Calculated properties

C2H9N4O4P (Cc), at 1 GPa | rVV10 | effective mass of electrons 2.94 m₀
In$_3$AlSbP$_2$As (Ima2), +2% equibiaxial strain in (001), other strain components zero | HSE06 hybrid DFT | average nearest-neighbor distance 2.578 angstrom | shortest bond length from Al to its first coordination sphere 2.476 angstrom | first-shell Al bond distance (max.) 2.666 angstrom
NiTa$_2$Se$_6$ (C2/m) | HSE06 hybrid DFT | N(E) within ~0.2 eV of E$_F$ 0.144 states/eV per atom
Ge$_8$S$_3$Se$_4$Te (P4/mmm) | r2SCAN meta-GGA | theoretical bandgap energy 0.00 eV
Hf$_4$Cr$_3$C$_2$N$_5$ (R3m) | r2SCAN meta-GGA | a 3.153 angstrom | c 52.37 angstrom | crystal density 10.65 g/cm^3 | average nearest-neighbor distance 2.175 angstrom
MgMn$_5$Te$_6$ (P3m1) | MN15 | magnetization M 2.08 Bohr magnetons per atom
Ti$_4$C$_3$O (R-3m) | r²SCAN+D3(BJ)-ATM | heat of formation -1.54 eV/atom
C$_6$H$_{12}$Se$_2$ (P-1) | r²SCAN+D3(BJ) | mean atomic volume 10.4 Å³ per atom
Hf$_2$Sn (P6$_3$/mmc) | SevenNet-0 (machine-learned potential) | heat of formation -0.32 eV/atom
WRhCoCu (F-43m) | HSE06 hybrid DFT | wavenumber of the lowest-lying optical phonon at the Brillouin zone centre (negative if imaginary) 153.2 cm-1
FeBiO$_4$ (I4$_1$md) | PET-OMat-S (machine-learned potential) (remark: without LO-TO splitting) | highest optical phonon frequency at Γ 644 cm-1
WPt7 (Fm-3m) | GGA-PBEsol | isotropic aggregate V$_P$ 4.426 km/s | isotropic aggregate V$_S$ 2.030 km/s | elastic Debye temperature θ$_D$ 275.9 K
Ag4CuAuNb2Te8 (No. 119) | r2SCAN meta-GGA | mean atomic volume 31.5 Å³ per atom
Ba$_2$BiSbO$_2$Te$_3$ (Cm) | MACE-MPA-0 (machine-learned potential) | bulk modulus K 30 GPa
RbYbSe$_2$ (R-3m), +1% equibiaxial strain in (0001), other strain components zero | CAM-B3LYP (remark: 4f levels left out) | theoretical bandgap energy 5.73 eV
IrAsTe (Pmn21) | GGA-PBEsol | bulk modulus K 148 GPa
B20 cobalt monogermanide (P2$_1$3) | r2SCAN meta-GGA | heat of formation -0.06 eV/atom
CH$_7$N$_7$O$_4$ (Pc), -3% isotropic strain within the (001) plane | rVV10 | strain energy E$_s$ 0.878 meV atom⁻¹ | mean in-plane stress σ$_∥$ (positive = tensile) -0.545 GPa
RhGa$_2$Al$_6$ (P-62m) | GGA-PBEsol | C33 98.78 GPa | C44 39.74 GPa | Poisson's ratio from the Hill-averaged bulk and shear moduli 0.296 | isotropic aggregate V$_P$ 5.681 km/s | isotropic aggregate V$_S$ 3.059 km/s | elastic Debye temperature θ$_D$ 401.9 K
TiZr$_2$C$_2$ (Immm) | r²SCAN+rVV10 (remark: doubtful: it includes the strain energy of another functional's geometry) | heat of formation -0.83 eV/atom
LaZn$_2$Si$_2$N (P4/mmm) | GGA-PBEsol | theoretical bandgap energy 0.00 eV
RbNa$_2$VO$_4$ (I-42m), constrained to the KNa$_2$VO$_4$ lattice | GGA-PBEsol | theoretical bandgap energy 3.81 eV
ScCuP$_2$Se$_6$ (P-31c) | MACE-MPA-0+D3(BJ) (machine-learned potential) (remark: without LO-TO splitting) | highest optical phonon frequency at Γ 450 cm-1
C$_7$H$_7$ClO$_4$ (P-1), +1.5% isotropic strain within the (010) plane | HSE06+D3 | a 3.825 angstrom | lattice parameter b 8.004 angstrom | c 13.18 angstrom | crystal density 1.593 g/cm^3 | average nearest-neighbor distance 1.147 angstrom | shortest bond length from Cl to its first coordination sphere 1.722 angstrom; vs lab value: C7H7ClO4 (P-1): a = 3.729, b = 8.243, c = 13.056 Å (single crystal, 120 K, single-crystal diffraction, on the paper's own axes)
ZrS2O8 (C2/m), on the lattice of PtS2O8 | r2SCAN meta-GGA | theoretical minimum vertical band gap 4.108 eV
PbSn$_2$HgS$_4$ (P2/m) | GGA-PBEsol | N(E) within ~0.2 eV of E$_F$ 0.216 states/eV per atom
V$_4$TiC$_5$ (R-3m), -1% isotropic strain within the (0001) plane | PET-OMAD-S (machine-learned potential) | strain energy E$_s$ 2.938 meV atom⁻¹ | mean in-plane stress σ$_∥$ (positive = tensile) -5.313 GPa
Ta2W5 (C2/m), +1% biaxial strain in the (001) plane | r2SCAN meta-GGA | N(E) within ~0.2 eV of E$_F$ 0.388 states/eV per atom | strain energy E$_s$ 4.730 meV atom⁻¹ | mean in-plane stress σ$_∥$ (positive = tensile) 4.702 GPa
TiNi$_2$Si$_6$ (Immm), +2% equibiaxial strain in (010), other strain components zero | r2SCAN meta-GGA | theoretical bandgap energy 0.00 eV
Fe$_4$CoNi$_{15}$ (P4/mmm) | r2SCAN meta-GGA | magnetization M 1.28 Bohr magnetons per atom
RuCu$_3$Ni$_5$ (I-4m2) | r2SCAN meta-GGA | theoretical bandgap energy 0.00 eV
InGa$_6$N$_7$ (R3m), -0.5% axial strain in the [1-100] direction | GGA-PBEsol | effective mass of electrons 0.13 m₀